KScP2O7 (P312)
functional: DFT-r2SCAN
volume: 13.4 Å³/atom
experiment: KScP2O7 (P21/c): volume = 14.15 Å³/atom (293 K, diffraction)

BaTeO$_{3}$ (P2$_{1}$/m, monoclinic)
functional: DD-r²SCANH with spin-orbit coupling
excess of the least direct gap over the band gap by DD-r2SCANH: 0.02 eV

MgSnO$_{3}$ (magnesium tin oxide) (P$\bar{3}$1c, trigonal)
functional: DFT-r2SCAN
net moment: 0.00 μB/atom

Ca$_{2}$MnMoO$_{6}$ (calcium manganese molybdenum oxide) (R3, rhombohedral)
functional: DFT-r2SCAN
theoretical band gap: 0.71 eV

Cs$_{2}$HgAuF$_{6}$ (cesium mercury gold fluoride) (I4/mmm, tetragonal)
functional: DFT-r2SCAN
net moment: 0.00 μB/atom

K$_{35}$F$_{39}$ (potassium fluoride) (P2/m, monoclinic)
functional: r²SCAN+rVV10
net moment: 0.00 μB/atom

Rb2InCrCl6 (Fm-3m)
functional: r²SCAN+U+rVV10
volume: 28.2 Å³/atom

LiCuFeS2 (P21/m)
functional: DFT-r2SCAN
net moment: 0.00 μB/atom

intermetallic Gd$_{2}$CuZn (Fm$\bar{3}$m, cubic)
functional: DFT-PBE
shear modulus: 30.9 GPa
Young's modulus: 79 GPa

K$_{4}$GeO$_{4}$ (C2/c, monoclinic)
functional: DFT-PBE
energy of formation: -1.65 eV/atom

GdOsSi$_{3}$ (gadolinium osmium silicide) (I4mm, tetragonal)
functional: DFT-r2SCAN
volume: 17.4 Å³/atom

intermetallic LiTiPdAl (F$\bar{4}$3m, cubic)
functional: r²SCAN+rVV10
energy of formation: -0.59 eV/atom